InN (F-43m), (110) surface, 5.4 Å film / DFT-LDA / surface energy 1.67 J m-2
AlBNP (P3m1), neutral B vacancy, 36-atom cell / r2SCAN meta-GGA / computed widest gap in the density of states around E_F 0.328 eV / computed HOMO-LUMO gap 0.000 eV
O6 Te1 W1 (10-10) (R-3, #148), 7.3 Å film / r2SCAN meta-GGA / electron affinity 6.81 eV
C1 Hf1 N2 Ti2 (P3m1, #156), neutral Hf vacancy defect, 24-atom cell / GGA-PBEsol / density of states within about 0.4 eV of the Fermi energy 0.263 states/eV per atom
Co3 Ta1 (R-3m, #166) / r2SCAN meta-GGA / density of states within about 0.4 eV of the Fermi energy 0.867 states/eV per atom
AlNbO4 (aluminum orthoniobate) (Pbcn, #60), (010) face, 11.3 Å film / SevenNet-0 (machine-learned potential) / surface energy 0.96 J m-2
ε-elemental iron / GGA-PBE (remark: doubtful) / V/N 10.2 A^3/atom; vs measured: Fe (Im-3m): volume = 11.77 Å³/atom (300 K, diffraction)
Co1 Ni1 Si4 (P4/mmm, #123), neutral Co vacancy defect, 24-atom cell, from the pure elements / PET-OMat-S (machine-learned potential) / defect formation enthalpy ΔH_f 2.96 eV
laitakarite (Bi4Se3) / rev-vdW-DF2 / unit cell dimension a 4.305 angstrom / c lattice constant 40.14 angstrom; vs measured: a = 4.27, c = 39.97 Å (laitakarite type)
Co1 Cu1 (11-20) (P-6m2, #187), 8.6 Å film / GGA-PBE / density of states within about 0.2 eV of the Fermi energy 1.003 states/eV per atom / degree of spin polarisation around E_F -68.57 % / largest local spin magnetic moment μ_spin 1.790 μ_B
Cd2 Hg1 Se1 Te2 (11-20) (P3m1, #156), 4.5 Å film / GGA-PBEsol / surface energy 0.20 J m-2
ordered Hf0.25Zr0.75O2 (P-4m2, #115), neutral O vacancy defect (site 3 of 4), 48-atom cell, from the pure elements / GGA-PBE / defect formation enthalpy ΔH_f 6.08 eV
BiSb (bismuth antimonide) (Pm-3m, #221) / PET-OMat-S (machine-learned potential) / ΔE_mix vs. Im-3m Sb and Im-3m Bi -2.517 meV atom⁻¹
ordered Cd0.6Zn0.4S0.6Se0.4 (Cm, #8), Sb dopant on a S site (next to 1 Cd and 3 Zn), 1 in 9 / GGA-PBEsol / substitutional energy 2.58 eV
ordered Zr0.5Ti0.5Si (010) (P21/m, #11), 5.6 Å film / GGA-PBE / average distance from each atom to its closest neighbor 2.507 angstrom / separation of the film's two opposite outermost atomic planes 3.935 angstrom / shortest interatomic contact 2.390 angstrom
BN (boron nitride), Ge dopant on a B site in a sheet, 1 in 16 / GGA-PBEsol (remark: doubtful) / VBM depth below vacuum 5.12 eV